DFT results

Ga<sub>2</sub>PAs (#156) (33% unlike-species pairs, P3m1 ordering) was studied in PET-MAD-S 1.6 (machine-learned potential), where its ΔE<sub>f</sub> equals -0.47 eV per atom.
Within PBE, WMn<sub>2</sub>Al (#225) is found to have a net spin moment of 0.25 Bohr magnetons per atom.
Within MACE-MPA-0 (machine-learned potential), SnHgS<sub>2</sub> (#166) (remark: without LO-TO splitting) is found to have a maximum zone-center phonon frequency (no LO-TO splitting) of 166 1/cm.
Within r2SCAN, ZrNbFe<sub>2</sub> (#38) is found to have a near-Fermi-level density of states (DOS, window half-width ≈ 0.2 eV) of 1.011 states/eV per atom and a mean carrier speed at the Fermi energy of 2.470 10⁵ m/s.
SnSi<sub>3</sub>C<sub>4</sub> (#160) was studied in PBEsol, where its near-Fermi-level density of states (DOS, window half-width ≈ 0.2 eV) equals 0.184 states/eV per atom.
Within PBEsol, Fe2N3 (P-3m1) is found to have a V/N of 8.0 Å³ per atom.
Measurements on NiSb (P63/mmc) find a volume of 17.28 Å³/atom (diffraction). Within r2SCAN, NiSb (Fm-3m) is found to have a V/N of 17.8 Å³ per atom.
CaCd2AsBi (P3m1) was studied in PET-OMAD-S (machine-learned potential), where its bulk modulus B<sub>0</sub> equals 42 GPa.
Within AM05, HfZr<sub>6</sub>TiN<sub>8</sub> (#10) (+3% uniaxial deformation along [010]) is found to have a near-Fermi-level density of states (DOS, window half-width ≈ 0.4 eV) of 0.347 states/eV per atom.
Ti<sub>4</sub>AlN<sub>3</sub> MAX phase (-0.8% (0001) biaxial strain) was studied in PBEsol, where its relative change in the (0001) interplanar spacing equals 0.514 %.
Within PBE, Ni<sub>3</sub>Os (#139) (using the Ni<sub>3</sub>Fe cell parameters) is found to have a near-Fermi-level density of states (DOS, window half-width ≈ 0.2 eV) of 1.265 states/eV per atom, a mean carrier speed at the Fermi energy of 2.329 10⁵ m/s and a largest local magnetic moment (spin contribution) of 0.000 μ_B.
Within PBE, CoRh<sub>2</sub>CuAl<sub>8</sub> (#65) (-3% (100) biaxial strain, out-of-plane dimension fixed) is found to have an average distance from each atom to its closest neighbor of 2.448 Å, a smallest first-neighbour distance of aluminum of 2.417 Å and a longest Al–neighbour distance in the first coordination sphere of 2.935 Å.
MgZn<sub>5</sub>S<sub>3</sub>Se<sub>3</sub> (#6) was studied in PBE, where its m<sub>e</sub>* equals 0.14 m0.
Cu<sub>2</sub>InScO<sub>4</sub> (#164) was studied in PBE, where its bulk modulus B<sub>0</sub> equals 128 GPa.
Within RPBE, Cu is found to have a near-Fermi-level density of states (DOS, window half-width ≈ 0.2 eV) of 0.292 states/eV per atom and a mean carrier speed at the Fermi energy of 10.96 10⁵ m/s.
MgZnO<sub>2</sub> (#123) (-1.5% (001) biaxial strain) was studied in vdW-DF-cx (remark: without LO-TO splitting), where its maximum zone-center phonon frequency (no LO-TO splitting) equals 473 1/cm.
SiGe<sub>5</sub>P<sub>8</sub> (#6) was studied in PBE, where its ΔE<sub>f</sub> equals 0.22 eV per atom.
rhombohedral BiFeO<sub>3</sub> (+1.2% (0001) biaxial strain) was studied in PET-OMat-S (machine-learned potential), where its E(ε) − E(0) equals 3.338 meV/atom and its average in-plane stress (tensile positive) equals 3.403 GPa.
A freestanding sheet of InSe (+4% uniaxial strain along the shortest lattice vector) was studied in PBEsol, where its lateral strain ε<sub>lat</sub> (in-plane) equals -0.268 %.
Experimentally, In0.5Al0.5P (zincblende random alloy, F-43m) has a smallest direct gap of 2.6 eV (film, low-temperature optical absorption). InAlP<sub>2</sub> (#115) (+1% (001) biaxial strain, out-of-plane dimension fixed) was studied in GW (G₀W₀@PBE), where its calculated band gap E<sub>g</sub> equals 2.14 eV.
Ti<sub>3</sub>VO<sub>8</sub> (#115) (pressure: 2.5 GPa) was studied in PBEsol, where its calculated band gap E<sub>g</sub> equals 0.00 eV.
1T-PtSe<sub>2</sub> (+1.5% (0001) biaxial strain) was studied in LDA (VWN), where its near-Fermi-level density of states (DOS, window half-width ≈ 0.2 eV) equals 0.257 states/eV per atom.
Within PBEsol, Ta<sub>5</sub>CrC<sub>3</sub>Si<sub>3</sub> (#8) is found to have a ΔE<sub>f</sub> of -0.35 eV per atom.
Within PET-OMat-S (machine-learned potential), Ni<sub>4</sub>Cd<sub>3</sub>Ge<sub>3</sub> (#10) (pressure: 15 GPa) is found to have a V/N of 14.4 Å³ per atom.